Calculated properties

Crystal & Symmetry & measured & Theory & Result \\
\hline
CsBa2F5 & Imm2, no. 44 & - & r2SCAN & net magnetization 0.0 μB per atom \\
BaMn(CO3)F2 & P6_3/m, no. 176 & volume = 12.95 Å³/atom (diffraction) & r2SCAN+rVV10 & volume per atom 13 Å³ per atom \\